According to SCAN, CuCrS$_2$ (R3m, rhombohedral) has a largest spin moment on one atom of 2.964 μB. As measured, CuCrS2 (R3m) has an ordered moment of 2.37 μB (for Cr, by neutron diffraction).
At the HSE06@PBE level, the GeSi$_2$N$_4$ (010) surface (P2$_1$/m, monoclinic) (4.5 Å thick film) shows a calculated band gap of 1.77 eV.
According to DFT (PBEsol), CoNi$_3$GeSi$_3$ (Imm2, orthorhombic) has a density of states within about 0.4 eV of the Fermi level of 0.261 states/eV per atom.
According to PBE+D4, AlCl₃ (C2/m) (remark: doubtful: it includes the strain energy of another functional's geometry) has a formation energy of -1.69 eV per atom. In the lab, AlCl3 (C2/m) shows a formation enthalpy of -704.3 kJ/mol (298.15 K, evaluated thermochemical table).
According to DFT (PBEsol), the NiFe (11$\bar{2}$0) surface (P$\bar{6}$m2, hexagonal) (4.9 Å thick film) has a mean distance to the nearest neighbour of 2.398 Å, a distance between the film's outermost nuclei of 3.650 Å and a shortest distance between two atoms of 2.387 Å.
At the DFT (PBE) level, AgInTe$_2$ (R3m, rhombohedral) (remark: doubtful) shows a mean Fermi velocity of 3.264 10⁵ m/s.
At the r2SCAN meta-GGA level, ZrTiNb2B8 (Cmmm) shows a volume of 9.3 Å³ per atom.
According to DFT (PBE), the TiO$_2$ (010) surface (Pnma, orthorhombic) (7.5 Å thick film) has an electron affinity of 4.33 eV. In the lab, TiO2 (phase not stated) shows an electron affinity of 4.1 eV (from conduction band minimum versus vacuum).
At the DFT-LDA level, Zn$_2$CdSn$_3$O$_6$ (Cm, monoclinic) (remark: doubtful: it includes the strain energy of another functional's geometry) shows a formation energy of -1.49 eV per atom.
According to TPSS, the rh-In$_2$O$_3$ (0001) surface (9.7 Å thick film) (remark: doubtful: it includes the strain energy of another functional's geometry) has a surface energy of 1.20 J/m².
According to PBEsol+D3, ordered Ga$_{0.25}$Al$_{0.75}$P$_{0.25}$Sb$_{0.75}$ (Pm, monoclinic) (remark: doubtful: it includes the strain energy of another functional's geometry) has a formation energy of -0.17 eV per atom.
At the PBE+D3(BJ) level, orthorhombic tridymite (SiO$_2$) (C222$_1$, orthorhombic) shows a calculated smallest direct gap of 5.624 eV. Experimentally, SiO2 (P42/mnm) has an optical gap of 8.75 eV (single crystal, 290 K, optical absorption threshold).
At the DFT-LDA level, Pt substituting for Cu in MgCuAs (P4/nmm) (1 in 8) (remark: doubtful) shows a density of states within about 0.4 eV of the Fermi level of 0.170 states/eV per atom.
According to DFT (PBE), neutral antisite selenium on the tin sublattice in a sheet of SnSe$_2$ (simulation box of 36 atoms) has an ionization potential of 6.04 eV.
At the HSE06 hybrid DFT level, a (10-10) film of Li3LaBi2 (about 12 Å thick, with Cu for the outermost Li) (remark: doubtful: the step to a band edge, which was taken from another method's bands, may not hold here) shows an electron affinity of 4.26 eV.
According to DFT (PBEsol), a chromium-for-iron substitution in FeB (Cmcm, orthorhombic) (doped with 12.5% chromium) has a lattice constant a of 2.843 Å, a lattice constant b of 7.486 Å, a lattice constant c of 2.947 Å, a mean distance from the doped site to its 7 nearest neighbours of 2.139 Å and a change in volume per atom of 1.140 %.